Simulation summary

LDA run on YZnPS, Se_S defect in a sheet, sublattice concentration 1/8 finished: E_vac − E_VBM = 6.31 eV
r2SCAN run on (010)-oriented Fe₄Co surface in Fmmm, 7.9 Å thick film finished: work function Φ = 4.89 eV
r2SCAN run on SnSi3C2Ge2 in C2, neutral Ge vacancy, 32-atom cell finished: mean radial shift ⟨Δr⟩ of the defect's first neighbours (negative if inward) = -0.019 angstrom, largest displacement magnitude among host-lattice atoms = 0.533 angstrom
HSE06 run on CdGa₂O₄ in Ama2, F_O defect (site 1 of 3), sublattice concentration 1/24 finished: computed widest band gap in the vicinity of the Fermi level = 2.603 eV, computed E_LUMO − E_HOMO = 0.000 eV [measured: undoped CdGa2O4 (Fd-3m): band gap 3.5 eV (powder, diffuse reflectance)]
HSE06 run on ThCr2Si2-type NdCo₂P₂ finished: net magnetization = 1.04 μ_B/atom
r2SCAN run on TiAuIn2 in P4/mmm, Ga substituting for In, 1 in 16 finished: unit cell dimension a = 4.308 angstrom, cell parameter along the c axis = 4.084 angstrom, average nearest-neighbor distance at the 12-coordinate dopant site = 2.949 angstrom, lattice volume change on a per-atom basis = -0.978 %
HSE06 run on BaLa₂O₄ in Fd-3m, Nd_La defect, sublattice concentration 1/8 (remark: doubtful) finished: computed widest band gap in the vicinity of the Fermi level = 4.433 eV
HSE06 run on GeS₂ in Fdd2, Cd_Ge defect (site 1 of 2), sublattice concentration 1/12 finished: computed widest band gap in the vicinity of the Fermi level = 2.909 eV, computed E_LUMO − E_HOMO = 2.909 eV [measured: undoped GeS2 (amorphous): optical gap 3.2 eV (298 K, approximate)]